DFT results

r2SCAN meta-GGA predicts that Rh_Be in B3 BeTe (1 in 27) has a theoretical widest DOS gap near the Fermi level EF of 1.050 eV and a theoretical HOMO-LUMO gap of 0.301 eV. Measurements on undoped BeTe (zincblende, F-43m) find a band gap of 2.7 eV.